Computed values

Hf2N (space group P42/mnm)
functional: revPBE
formation energy: -1.23 eV/atom

Ni₄PtCoFe₂ (space group Pmmm, #47)
functional: PW91
net magnetic moment: 1.28 μB/atom

NbTaVC₃ (space group P3m1, #156)
functional: DFT (LDA)
lattice constant a: 3.071 Å
lattice constant c: 7.438 Å
density: 9.864 g/cm³
mean distance to the nearest neighbour: 2.145 Å

TiKO₃ (space group P4mm, #99)
functional: DFT-r2SCAN
computed band gap: 0.00 eV

Ge₂ZrSnO₆ (space group Amm2, #38)
functional: DFT-PBEsol
formation energy: -1.81 eV/atom

WGeSi (space group Cmcm), +1% biaxial strain in the (010) plane
functional: DFT-PBEsol
volume: 14.4 Å³/atom

Ru (space group Fm-3m)
functional: DFT-PBE
volume: 14.0 Å³/atom
measured: Ru (P63/mmc): volume 13.55 Å³/atom (diffraction)

Cu2S (space group Pn-3m)
functional: DFT-r2SCAN
volume: 19.7 Å³/atom
measured: Cu2S (P43212): volume 15.02 Å³/atom (diffraction)

BiAl₃AsSb (space group P3m1, #156)
functional: DFT (LDA)
elastic constant C44: 28.50 GPa
Poisson's ratio (Hill average): 0.263
longitudinal speed of sound in a polycrystal: 4.469 km/s
transverse speed of sound in a polycrystal: 2.534 km/s
elastic Debye temperature: 279.4 K

MoZrN₂ (space group R-3m, #166)
functional: DFT-PBEsol
density of states within about 0.2 eV of the Fermi level: 0.532 states/eV per atom

Hg₂Ni₉Lu (space group P4/mbm, #127)
functional: DFT-PBE
volume: 13.5 Å³/atom

GaInO₃ (space group R32, #155), (0001) biaxial strain, ε∥ = +1%, ε⊥ = 0
functional: DFT-PBEsol
mean distance to the nearest neighbour: 2.046 Å
shortest distance from O to its first shell of neighbours: 1.998 Å
longest distance from O to its first shell of neighbours: 2.107 Å